DFT results

Calculations on BeAg2SnTeS3 in P1 with HSE06 yield a computed Eg of 1.78 eV.

With HSE06, we obtain for the (001) facet of CsAuSe3 in C2/c (10.6 Å thick film) a computed Eg of 2.42 eV.

With HISS, we obtain for the (11-20) facet of KLiRhF6 in P312 (10.5 Å thick film) a computed Eg of 1.85 eV.

With HSE12, we obtain for a (001) film of Au3Ga2Al (about 10 Å thick ({001} on the underlying tetragonal axes), with Pt for the outermost Au) a computed Eg of 0.00 eV.

Experimentally, bulk Cs3Bi2Cl9 (Pnma) has an optical gap of 3.28 eV (spectroscopic ellipsometry). With HSE06, we obtain for the (0001) facet of cesium nonachlorodibismuthate in P321 (9.4 Å thick film) a computed Eg of 4.07 eV.

Calculations on the (11-20) facet of MnCo3 in P-6m2 (4.9 Å thick film) with r²SCAN yield a computed Eg of 0.00 eV.

As measured, bulk MoRh2 (ε, hexagonal, P63/mmc) has a band gap of 0 eV (a metal, no gap). With PBEsol, we obtain for the (100) facet of MoRh2 in Pnma (4.7 Å thick film) a computed Eg of 0.00 eV.

In the lab, bulk MoAs2 (C2/m) shows a band gap of 0 eV (a metal, no gap). Calculations on the (010) facet of molybdenum diarsenide in Cmc21 (11.7 Å thick film) with HSE06 yield a computed Eg of 0.00 eV.